Compound	Symmetry	System	lab value	Theory	Remark	Result
Hf2NbO8Ti	Pmmm	-	-	GGA-PBEsol	-	energy of formation -3.23 eV/atom
cubic perovskite lanthanum titanium trioxide	-	ε_biax = -1.2% in the (001) plane	-	optB88-vdW	-	density of states within about 0.2 eV of the Fermi level 0.421 states/eV per atom; energy relative to the unstrained cell 3.798 meV/atom; mean in-plane stress, positive in tension -4.313 GPa
GaMo4Te8	F-43m	-	-	GGA-PBEsol	-	largest spin moment on one atom 0.179 μB
D022 niobium trialuminide	I4/mmm	under uniaxial strain of +2.4% in the [001] direction	-	GGA-PBEsol	-	lowest optical phonon at the zone centre (negative if imaginary) 164.1 cm⁻¹
rock-salt lanthanum monosulfide	Fm-3m	-	volume = 24.24 Å³/atom (diffraction)	PET-OMAD-S (machine-learned potential)	-	volume 24.7 Å³/atom
NbSe8V2W	Imm2	-	-	GGA-PBE	-	density of states within about 0.4 eV of the Fermi level 0.680 states/eV per atom
CGe3Si2Sn2	Pm	-	-	r²SCAN	-	energy of formation 0.24 eV/atom
ScGe2GaTe5	P3m1	-1% biaxial strain in the (0001) plane	-	rVV10	-	lattice constant a 4.135 Å; lattice constant c 17.82 Å; density 5.652 g/cm³; mean distance to the nearest neighbour 2.856 Å; shortest distance from Sc to its first shell of neighbours 2.913 Å; longest distance from Sc to its first shell of neighbours 2.972 Å
CoPdSi	P-62m	-	-	PET-OMat-S (machine-learned potential)	-	shear modulus (Hill average) 74.13 GPa; Young's modulus (Hill average) 196.7 GPa; elastic constant C11 271.0 GPa; elastic constant C12 143.4 GPa; elastic constant C13 154.9 GPa; elastic constant C33 255.9 GPa
AgCo2Ta	P4/mmm	-	-	GGA-PBEsol	-	bulk modulus 232 GPa
AsB3PSb	P3m1	-	-	B3PW91	-	calculated band gap 1.60 eV
Au3InSn4	P-3m1	-	-	r²SCAN+rVV10	-	density of states within about 0.4 eV of the Fermi level 0.386 states/eV per atom
GePdTi	P4/nmm	-	-	GGA-PBE	-	density 7.729 g/cm³; mean distance to the nearest neighbour 2.613 Å; lattice constant a 3.806 Å; lattice constant c 6.731 Å; mean distance from the Ti site to its 12 nearest neighbours 2.776 Å
Sn2Ge3Si3	Cm	-1% uniaxial strain along [100]	-	GFN1-xTB (tight binding)	-	volume 24.9 Å³/atom
wurtzite gallium(III) arsenide	P6_3mc	under uniaxial strain of +3.6% in the [0001] direction	unstrained GaAs (F-43m): volume = 22.59 Å³/atom (diffraction)	GGA-PBEsol	-	volume 23.2 Å³/atom
Ba2F12GePb	C2/m	under uniaxial strain of -4.5% in the [010] direction	-	GGA-PBEsol	-	calculated band gap 3.27 eV
SSeSn	Cc	under uniaxial strain of -1.6% in the [010] direction	-	GGA-PBEsol	-	calculated smallest direct gap 1.211 eV
L12 Ni3Pt	Pm-3m	in the unit cell of PtCu3	-	GGA-PBEsol	-	bulk modulus 180 GPa
Al5Ti3	Pmmm	biaxially strained by +3% in the (001) plane, cell otherwise fixed	-	GGA-PBE	-	density of states within about 0.2 eV of the Fermi level 0.626 states/eV per atom; energy relative to the unstrained cell 20.90 meV/atom; mean in-plane stress, positive in tension 6.720 GPa
SnGe	P63mc	-	-	DFT-LDA	-	density 5.727 g/cm³; mean distance to the nearest neighbour 2.618 Å; lattice constant a 4.269 Å; lattice constant c 7.029 Å; mean distance from the Sn site to its 4 nearest neighbours 2.622 Å
rock-salt AgF	Fm-3m	+2.25% biaxial strain in the (001) plane	unstrained AgF (Fm-3m): band gap = 2.8 eV (4.8 K)	GGA-PBE	-	calculated band gap 0.00 eV
ordered ZnS0.5Se0.5	R3m	+2.25% [1-100] uniaxial strain, lateral dimensions fixed	-	DFT-LDA	-	calculated band gap 1.02 eV
Cd4Hg2S3Se3	P-3m1	-	-	RPBE	doubtful	density of states within about 0.4 eV of the Fermi level 0.181 states/eV per atom
Ag6Cl8Mg	Fm-3m	ε_biax = -0.8% in the (110) plane	-	GGA-PBEsol	-	volume 21.2 Å³/atom